According to DFT (PBEsol), tetragonal BiScAl2O6 [#121] has a computed smallest valence-to-conduction band gap at the same k-point of 2.651 eV.
According to SCAN, orthorhombic SnSiO4 [#65] has a computed smallest valence-to-conduction band gap at the same k-point of 2.851 eV.
According to r²SCAN+D4, monoclinic Rb6ClBr5 [#12] (-0.5% (100) biaxial strain) has a computed smallest valence-to-conduction band gap at the same k-point of 4.978 eV.
According to rev-vdW-DF2, an ultrathin sheet of PtPdS4 (isotropic in-plane strain of +1.5%) has a computed smallest valence-to-conduction band gap at the same k-point of 1.156 eV.
At the DFT (PBE) level, rhombohedral GeSiC2 [#160] shows a computed smallest valence-to-conduction band gap at the same k-point of 2.018 eV.
At the hybrid DFT (HSE06) level, an ultrathin sheet of molybdenum trisulfide (MoS3) (uniaxial strain of +1.5% parallel to the shortest primitive vector) (remark: doubtful: the cells may differ in a second way, such as a distortion that only some of them made, so their differences needn't come from the stated change) shows a computed smallest valence-to-conduction band gap at the same k-point of 2.116 eV.
When unstrained SiO2 (P42/mnm) is measured, the optical gap is 8.75 eV (single crystal, 290 K, optical absorption threshold). At the HSE06@PBE level, orthorhombic silica (SiO2) [#70] (+1% biaxial strain in (001), no Poisson relaxation) shows a computed smallest valence-to-conduction band gap at the same k-point of 7.417 eV.
According to GLLB-SC, monoclinic Sn3GeSi2N8 [#6] has a computed smallest valence-to-conduction band gap at the same k-point of 2.431 eV.
At the GW (G0W0 from PBE) level, monoclinic B4N3P [#8] (+1.5% (001) biaxial strain) shows a computed smallest valence-to-conduction band gap at the same k-point of 3.239 eV.
When unstrained Ag2O (Pn-3m) is measured, the band gap is 1.2 eV (approximate value). At the HSE03 level, cubic Ag2O [Pn-3m] (+1.5% uniaxial strain along [110], other dimensions held) shows a computed smallest valence-to-conduction band gap at the same k-point of 0.949 eV.
At the r²SCAN0 level, orthorhombic scandium tantalate (ScTaO4) [#65] (in the YTaO4 lattice) shows a computed smallest valence-to-conduction band gap at the same k-point of 5.115 eV.
At the HSE06@PBE level, Bi2TeSe [P3m1] (+2% biaxial strain in the (0001) plane, other dimensions held) (remark: doubtful: the step to a band edge, which was taken from another method's bands, may not hold here) shows a computed smallest valence-to-conduction band gap at the same k-point of 0.421 eV.
At the HSE06@PBE level, bulk Janus 3R-MoSSe shows a computed smallest valence-to-conduction band gap at the same k-point of 2.140 eV.
According to DFT (r2SCAN), tetragonal SrAl2TiO6 [#123] has a computed smallest valence-to-conduction band gap at the same k-point of 1.019 eV.
According to HSE06@PBE, orthorhombic PbSrHf2O6 [#38] has a computed smallest valence-to-conduction band gap at the same k-point of 5.009 eV.
According to DFT-LDA, tetragonal InAl2Sb3 [#119] (in the GaAl2Sb3 lattice) has a computed smallest valence-to-conduction band gap at the same k-point of 0.950 eV.
At the DFT (r2SCAN) level, an ultrathin sheet of calcium iodide (CaI2) shows a computed smallest valence-to-conduction band gap at the same k-point of 4.950 eV.
At the GW (G0W0 from PBE) level, trigonal Ga2AlP3 [#156] ([0001] axis strained uniaxially by +1%) shows a computed smallest valence-to-conduction band gap at the same k-point of 2.707 eV.
According to DFT (PBEsol), tetragonal YAg2GaH8 [#82] (remark: doubtful: the gap is so narrow that the bands may be crossed or inverted) has a computed smallest valence-to-conduction band gap at the same k-point of 0.515 eV.
At the AM05 level, tetragonal Sr2ZrSnO6 [#87] shows a computed smallest valence-to-conduction band gap at the same k-point of 4.068 eV.
According to hybrid DFT (HSE06), TeBr2 [P42/mnm] has a computed smallest valence-to-conduction band gap at the same k-point of 1.617 eV.
According to DFT (PBE), trigonal Al2PAs [#156] ([0001] axis strained uniaxially by +2%) has a computed smallest valence-to-conduction band gap at the same k-point of 2.203 eV.
According to HSE06@PBE, hexagonal Ge3Si3N8 [#174] ([11-20] axis strained uniaxially by -1%) has a computed smallest valence-to-conduction band gap at the same k-point of 4.807 eV.
In the lab, unstrained WO3 (P21/c) shows a smallest direct gap of 3.5 eV (direct optical gap, photoelectrochemical). According to HSE06@PBE, WO3 [Pm-3m] (-4.5% uniaxial strain along [001]) has a computed smallest valence-to-conduction band gap at the same k-point of 3.163 eV.
According to PW91, rhombohedral Al4C3 [R-3m] (+3% biaxial strain in the (0001) plane) has a computed smallest valence-to-conduction band gap at the same k-point of 1.929 eV.
According to PBE+D4, anti-Ruddlesden-Popper Ca4Sb2O [#139] has a computed smallest valence-to-conduction band gap at the same k-point of 1.182 eV.
At the HSE06@PBE level, α-gallium arsenate (-2% (0001) biaxial strain) shows a computed smallest valence-to-conduction band gap at the same k-point of 5.017 eV.
At the hybrid DFT (HSE06) level, orthorhombic KLaTi2O6 [#38] shows a computed smallest valence-to-conduction band gap at the same k-point of 3.583 eV.
Experiment gives ZnTe (F-43m) a band gap of 2.26 eV (cubic, 300 K). According to PBE0, zinc telluride (ZnTe) has a computed smallest valence-to-conduction band gap at the same k-point of 2.918 eV.
At the DFT-LDA level, cubic Na2Mg3Te4 [#215] shows a computed smallest valence-to-conduction band gap at the same k-point of 2.111 eV.
According to HSE06@PBE, hexagonal Sr6GaN5 [#193] has a computed smallest valence-to-conduction band gap at the same k-point of 1.256 eV.
Measurements on LiBiO3 (Pccn) find an optical gap of 1.63 eV (diffuse reflectance). At the hybrid DFT (HSE06) level, rhombohedral lithium bismuthate (LiBiO3) [#167] shows a computed smallest valence-to-conduction band gap at the same k-point of 1.759 eV.